Compound, Symmetry, Method, V/N [Å^3/atom], measured
fcc Pt, -, PBE, 15.6, volume = 15.09 Å³/atom (diffraction)
Sn3Ge3N8, R3, PBEsol, 13.0, -